DFT results

According to r²SCAN+rVV10 on rescaled PBEsol geometries, the (20-23) surface plane of elemental ruthenium [P63/mmc] (unreconstructed stepped surface, (10-11) terraces with closely spaced top two planes, PBEsol minimum-energy edge termination with 7-fold coordinated Ru as its least coordinated atom) (remark: not checked against measurements) has a WF of 4.8 eV. When Ru (hcp, P63/mmc) is measured, the work function is 4.71 eV (298 K).
According to r²SCAN+rVV10//rev-vdW-DF2, the (331) surface of PtAl2 [Fm-3m] (outer planes as cut: Pt/Al/Al/Pt at depths of 0.0/0.3/1.0/1.4 Å) (remark: not checked against measurements) has a WF of 4.5 eV.
According to rev-vdW-DF2, the (201) surface plane of PdAl [P213] (outer planes as cut: Pd/Pd/Pd/Al at depths of 0.0/0.4/0.6/0.8 Å) (remark: not checked against measurements) has a WF of 4.5 eV.
At the rev-vdW-DF2 level, the (311) surface of NiSi2 [Fm-3m] (outer planes as cut: Si/Ni/Si/Si at depths of 0.0/0.4/0.8/1.6 Å) (remark: not checked against measurements) shows a WF of 5.0 eV. When NiSi2 (Fm-3m) is measured, the work function is 5.03 eV.
At the r²SCAN+rVV10//rev-vdW-DF2 level, the (010) surface plane of zirconium disilicide [Cmcm] (outer planes as cut: Zr/Si2/Zr/Si at depths of 0.0/2.1/4.3/5.0 Å, axes: 3.7 × 14.8 × 3.7 Å) (remark: not checked against measurements) shows a WF of 3.7 eV. In the lab, ZrSi2 (Cmcm) shows a work function of 3.9 eV.
According to rev-vdW-DF2, the (210) surface of RuAl [Pm-3m] (outer planes as cut: Ru/Al/Ru/Al at depths of 0.0/0.7/1.3/2.0 Å) (remark: not checked against measurements) has a WF of 4.7 eV.
According to r²SCAN+rVV10//rev-vdW-DF2, the (10-10) surface plane of vanadium disilicide [P6222] (outer planes as cut: Si2/Si/V2/Si at depths of 0.0/0.6/1.3/2.0 Å) (remark: not checked against measurements) has a WF of 4.5 eV. Experimentally, VSi2 (P6222) has a work function of 3.2 eV (298 K).
According to r²SCAN+rVV10//rev-vdW-DF2, the (111) surface of Ir [Fm-3m] (remark: not checked against measurements) has a WF of 5.6 eV. Experimentally, Ir (fcc, Fm-3m) has a work function of 5.76 eV ((111) face, listed as experimental).